In experiments on unstrained BaTa2O6 (tetragonal, P4/mbm), the band gap is 3.8 eV. According to DFT (PBEsol), barium metatantalate (BaTa2O6) (space group P-31m) (ε_biax = -3% in the (11-20) plane) has a calculated min. direct gap of 4.492 eV.
According to LC-ωPBE, alpha-silver aluminate (at 6 GPa) has a calculated min. direct gap of 9.067 eV.
At the HISS level, CZTS (Cu2ZnSnS4) (space group I-4) ((001)-plane biaxial strain: +3.6%, cell clamped out of plane) shows a calculated min. direct gap of 1.937 eV, an E(ε) − E(0) of 23.48 meV atom⁻¹ and a mean in-plane normal stress in the tension-positive convention of 4.803 GPa.
According to DFT (PBEsol), LuCoH6 (space group R-3m) ((0001)-plane biaxial strain: +2.25%, cell clamped out of plane) has a calculated min. direct gap of 1.812 eV.
According to HSE06 hybrid DFT, Ga7As6Sb (space group R3m) has a calculated min. direct gap of 0.477 eV.
At the TASK level, CsClF6 (space group R-3) (ε_biax = +1.6% in the (0001) plane) shows a calculated min. direct gap of 3.992 eV.
At the CAM-B3LYP level, SrPdBr6 (space group R-3) shows a calculated min. direct gap of 4.524 eV.
According to r2SCAN meta-GGA, Y2In2BN5 (space group R-3m) has a calculated min. direct gap of 1.011 eV.
When Cs2LiYBr6 (Fm-3m) is measured, the band gap is 5.7 eV. According to evGW0@PBEsol, elpasolite CLYB has a calculated min. direct gap of 6.726 eV.
According to DD-r2SCANH, Mg3ZnO4 (space group Cmmm) has a calculated min. direct gap of 6.878 eV.
At the HSE06 hybrid DFT level, Mg2PbS3 (space group P-3m1) (ε_biax = +2% in the (0001) plane) shows a calculated min. direct gap of 2.362 eV.
At the HSE06 hybrid DFT level, CaPbO2S (space group P4mm) (lattice fixed to that of CaSnO2S) shows a calculated min. direct gap of 1.067 eV.
At the HISS+SOC level, Cs2AgAs (space group Cmcm) (ε_biax = +3% in the (001) plane) shows a calculated min. direct gap of 1.820 eV.
At the HSE06 hybrid DFT level, BeCd2ZnTe4 (space group R3m) shows a calculated min. direct gap of 1.924 eV.
At the PBE0 level, Pb2Cd2S3Te (space group Cm) shows a calculated min. direct gap of 2.373 eV.
According to r2SCAN meta-GGA, K2NaInI4 (space group P2/m) (+1.5% strain along [010], no Poisson relaxation) has a calculated min. direct gap of 3.244 eV.
According to DD-PBE0, 2H-YCuO2 (space group P63/mmc) has a calculated min. direct gap of 4.486 eV.
At the r2SCAN+D4 level, MgZn3S3Te (space group P3m1) (lattice fixed to that of CdZn3S3Te) shows a calculated min. direct gap of 0.510 eV.
According to M11-L, AgCaCoH6 (space group F-43m) has a calculated min. direct gap of 3.843 eV.
According to SCAN0, Al2TeSSe (space group Cc) (lattice fixed to that of Ga2TeSSe) has a calculated min. direct gap of 4.232 eV.
At the evGW@r2SCAN level, Ba2TlInBr5Cl (space group P1) (lattice fixed to that of Sr2TlInBr5Cl) shows a calculated min. direct gap of 5.552 eV.
According to r2SCAN meta-GGA, CdGa4As4S (space group R3m) has a calculated min. direct gap of 0.871 eV.
At the r2SCAN+D3(BJ) level, AlBAs2 (space group R3m) (at 20 GPa) (remark: doubtful: the gap is so narrow that the bands may be crossed or inverted) shows a calculated min. direct gap of 1.236 eV.
In experiments on unstrained Ta2O5 (Amm2), the band gap is 4.0 eV (powder, diffuse reflectance). According to GW (G0W0@r2SCAN), tantalum pentoxide (Ta2O5) (space group Pmmn) (+3% strain along [010], no Poisson relaxation) has a calculated min. direct gap of 4.267 eV.
According to HSE06 hybrid DFT, RbKInF5 (space group Pmmm) has a calculated min. direct gap of 6.834 eV.
At the DD-PBE0 level, rubidium tetrafluoroaluminate (RbAlF4) (space group P4/mmm) shows a calculated min. direct gap of 13.56 eV.
At the HISS level, Y4Te3S4 (space group C2/m) (sheared by +2.4% between the [100] and [010] axes) shows a calculated min. direct gap of 2.408 eV.
According to DD-RSH-CAM+SOC, Hf2SnS3Se3 (space group P3m1) has a calculated min. direct gap of 1.783 eV.
At the DFT (PBEsol) level, Sc2PbSnO6 (space group R3) (ε_biax = +3% in the (0001) plane) shows a calculated min. direct gap of 2.082 eV.
At the r2SCAN meta-GGA level, AgSeO3 (space group P21/m) (on the lattice of AgTeO3) shows a calculated min. direct gap of 1.102 eV.
At the HSE06 hybrid DFT level, RaS2 (space group C2/c) (ε_biax = -1.6% in the (001) plane) shows a calculated min. direct gap of 2.780 eV, an E(ε) − E(0) of 2.615 meV atom⁻¹ and a mean in-plane normal stress in the tension-positive convention of -0.789 GPa.
At the HSE06 hybrid DFT level, SnGeO4 (space group I-4m2) (ε_biax = +2% in the (001) plane) shows a calculated min. direct gap of 3.670 eV.